Calculated properties

| compound | space group | measured | functional | result |
|---|---|---|---|---|
| Zn3P2S8 | P-4n2, No. 118 | a = 7.823, c = 9.053 Å (diffraction) | optB86b-vdW | unit-cell edge length a 7.749 Å; unit-cell parameter c 9.140 Å |
| tetragonal WSi2 | I4/mmm, No. 139 | a = 3.214, c = 7.83 Å (C11b, single crystal, single-crystal X-ray diffraction) | MS2 | unit-cell edge length a 3.200 Å; unit-cell parameter c 7.818 Å |
| rock-salt VO | Fm-3m | - | r2SCAN | theoretical VBM–CBM gap 1.5 eV |
| β-RuP4 | P-1 | - | HSE06+D3 | E_f -0.7 eV/atom |